First-principles data

Crystal; Space group; Theory; Remark; Result; experiment
NaLi2Cu2P2; P63mc; DFT-r2SCAN; -; "width of the clear window above the lowest plasmon 0.21 eV; width of the hyperbolic range of photon energy 1.05 eV; chroma C* 14; lightness L* 58; redness a* -12; yellowness b* -7"; -
orthorhombic perovskite lanthanum chromite; -; r²SCAN+U; -; energy of formation -3.20 eV/atom; formation enthalpy = -1536 kJ/mol, or -3.184 eV/atom (298.15 K, from solid-state cell emf measured at 875-1175 K)
Rb2I2ClF3; Pm, no. 6; r²SCAN+rVV10; -; net moment 0.00 μB/atom; -
NaPtH3; Pm-3m, no. 221; isotropic Eliashberg theory in r²SCAN; -; superconducting temperature by isotropic Eliashberg theory 0.0 K; -
Ho3MgC; Pm-3m; DFT-r2SCAN; 4f moments left out; "largest atomic moment 0.23 μB; magnetisation 0.11 T; size of the spin polarisation at Fermi level 46 %; lead of parallel spins over the best other order 70 meV per magnetic atom"; -
KTaWO6; R3m; DFT-r2SCAN; -; energy of formation -2.64 eV/atom; -
TlRa2TaO6; Fm-3m, no. 225; DFT-r2SCAN; -; mean electron mass 0.35 m_e; -
platinum cobaltate delafossite; -; r²SCAN+U; -; net moment 0.00 μB/atom; -
LiMoO2; R-3m; r²SCAN+U; -; volume 10.1 Å³/atom; -
Ca3CuZr2N4; R3m, no. 160; r²SCAN+rVV10; -; net moment 0.00 μB/atom; -
NaMg2Se2Cl; Cmc21, no. 36; DFT-r2SCAN; without LO-TO splitting; top optical phonon 338 cm-1; -
Cu3VTe3Se; R3m, no. 160; DFT-r2SCAN; -; "density 5.90 g/cm³; energy above competing phases 2 meV/atom; cohesive energy 3.58 eV/atom"; -